Simulation summary

Formula, Symmetry, System, Theory, Result, lab value
hexagonal LiYTl, #194, -, r²SCAN, magnetic moment per atom 0.00 μB/atom, -
hexagonal LaLu₃O₆, #176, -, r2SCANh, E_form -3.80 eV/atom, -
hexagonal Li₅ON, #187, -, r²SCAN, magnetic moment per atom 0.00 μB/atom, -
orthorhombic Lu₃Pt₅Al₆, #71, temperature: 1600, PET-MAD, linear thermal expansivity α averaged over 300–1600 K in MD with a foundation potential 14.4 ppm/°C; thermal expansion anisotropy (max − min over the cell axes) from 300 K to 1600 K in MD with a universal interatomic potential 16.2 ppm/°C, -
CsCl-type CsI, Pm-3m, -, DD-RSH-CAM with spin-orbit coupling, computed bandgap 6.12 eV, band gap 6.2 eV
tetragonal magnesium thiogallate (MgGa₂S₄), #82, -, r2SCAN+rVV10, E_form -1.08 eV/atom, -
monoclinic CsRbGa₂S₄, #5, -, GGA-PBE, magnetic moment per atom 0.00 μB/atom, -
tetragonal Li₂CaAs₂, #139, -, r²SCAN, magnetic moment per atom 0.00 μB/atom, -
Cs2AlH5, P4/mmm, -, r²SCAN, mass per unit volume 3.11 g/cm³; E_compound − E_competing phases 9 meV/atom; E_coh 2.40 eV/atom, -
cubic Fe₅Sn, #216, transition: Curie, "PBE linear response, mean field", Curie temperature T_C in the mean-field approximation (linear-response method) 1254 K, -
tetragonal Rb₄Mn₃F₁₁, #99, transition: Curie, "r2SCAN+U fit to orders, Monte Carlo", Curie point from a fit to magnetic orderings 48 K, -
monoclinic K₃P₇S₁₉, #4, -, r2SCAN+rVV10, computed bandgap 2.20 eV, -
orthorhombic BaPdS₂, #63, -, rev-vdW-DF2, magnetic moment per atom 0.00 μB/atom, -
tetragonal MgPt₂Cu, #123, -, GGA-PBE, average volume per atom 14.8 Å³/atom, -
trigonal BaGdThAs₃, #156, compare: mixture, RPBE against the same mixture, ΔE_RPBE vs. competing-phase mixture 35 meV/atom, -
cubic BiRhTe, #198, -, r²SCAN, r2SCAN electronic dielectric constant 32.11, -
RhVO4, I41md, -, r²SCAN, E_form -1.83 eV/atom, -
hexagonal Ba₃Hf₂GeO₉, #194, -, r2SCANh, magnetic moment per atom 0.00 μB/atom, -
cubic Ba₂CrUO₆, #225, -, r²SCAN, average volume per atom 14.4 Å³/atom, -
Ba2Cr(BO3)2, C2/m, -, r2SCAN+U, average volume per atom 13.8 Å³/atom, -
hexagonal Gd₂CSe, #186, -, GGA-PBE, mass per unit volume 8.03 g/cm³; E_coh 5.54 eV/atom, -
Cs2AgCl4, P4/mmm, -, HSEsol, magnetic moment per atom 0.00 μB/atom, -
cubic Ba₂PbSnO₆, #225, -, r²SCAN, magnetic moment per atom 0.00 μB/atom, -
tetragonal Zr₂AgIn, #139, -, r²SCAN, average volume per atom 21.1 Å³/atom, -